crystal  symmetry  case  method  remark  result  experiment
MnCuGa  Cmcm  -  r²SCAN  -  theoretical density 7.48 g/cm3; energy above the convex hull of competing phases 30 meV per atom; atomisation energy per atom 3.48 eV atom⁻¹; DOS at the Fermi level 0.22 per eV per atom  -
RhPSe  P2_13  -  r²SCAN+rVV10  -  magnetic moment 0.00 μB per atom  -
Fe36B11  Pm  -  r²SCAN  -  volume 10.1 Å³/atom  -
FeScO3  Pnma  -  r²SCAN+U  -  maximum local moment m_max 3.83 μB; net magnetization 0.00 T; energy change from FM to the most stable non-FM ordering -184 meV per magnetic atom  FeScO3 (R3c): ordered moment 3.71 μB (for Fe, 5 K, neutron powder diffraction)
ZrTi2B2O  Cmmm  -  PBE  -  theoretical density 5.61 g/cm3; atomisation energy per atom 6.85 eV atom⁻¹; DOS at the Fermi level 0.37 per eV per atom  -
Sb3AsS6  P-1  -  r²SCAN+rVV10  the crystal is unstable  −ΔE_rxn for O2 uptake 3.99 eV per molecule  -
LiCuGe  Pnma  -  r²SCAN  -  formation energy per atom -0.20 eV atom⁻¹  -
Sr2TlBi5  I4/mmm  -  r²SCAN  -  volume 32.2 Å³/atom  -
TbCrO4  I41/a  -  r²SCAN+U  4f moments left out; the magnetic order is undecided  maximum local moment m_max 0.80 μB; net magnetization 0.00 T; energy change from FM to the most stable non-FM ordering 0.0 meV per magnetic atom  ordered moment 8.97 μB (for Tb, at 2 K, by neutron diffraction, on a powder)
Sr2RuN2  I4/mmm  compare: mixture  RPBE against the same mixture  -  RPBE formation energy with respect to the mixture of competing phases 40 meV per atom  -
AgTe3I  Pma2  -  r²SCAN+rVV10  -  formation energy per atom -0.04 eV atom⁻¹  -
LiPdVO4  Imma  -  r²SCAN+U  -  calculated band-gap energy 1.25 eV  -
Hf2FeSi2  C2/m  -  PBEsol  -  magnetic moment 0.00 μB per atom  -
PdAu  I4_1/amd  -  r²SCAN+rVV10  -  formation energy per atom -0.11 eV atom⁻¹  -
Tb2Pd2Pb  P4/mbm  -  PBE  4f moments left out  magnetic moment 0.00 μB per atom  -
Gd2O3  R-3c  -  PBE  -  maximum local moment m_max 6.78 μB; net magnetization 0.00 T; energy change from FM to the most stable non-FM ordering -10 meV per magnetic atom  -